| Compound | Symmetry | Functional | Volume [Å³/atom] | experiment |
|---|---|---|---|---|
| CaAg2 | #74 | r²SCAN | 23.0 | volume 23.05 Å³/atom (diffraction) |
| ZrPd8Sn2 | C2/m | r²SCAN | 16.4 | - |
| Cs3Ta2Ni3S8 | #5 | r2SCAN+rVV10 | 26.4 | - |
| CsPbInSe3 | #63 | r2SCAN+rVV10 | 34.0 | - |
| CuMg14AlO16 | Pmmm | r²SCAN | 9.3 | - |
| parageorgbokiite (Cu5O2(SeO3)2Cl2) | - | r2SCAN+U | 14.3 | volume 14.04 Å³/atom (diffraction) |
| VRhPt | #63 | r²SCAN | 13.9 | - |
| TiSi2O6 | #61 | r²SCAN | 11.6 | - |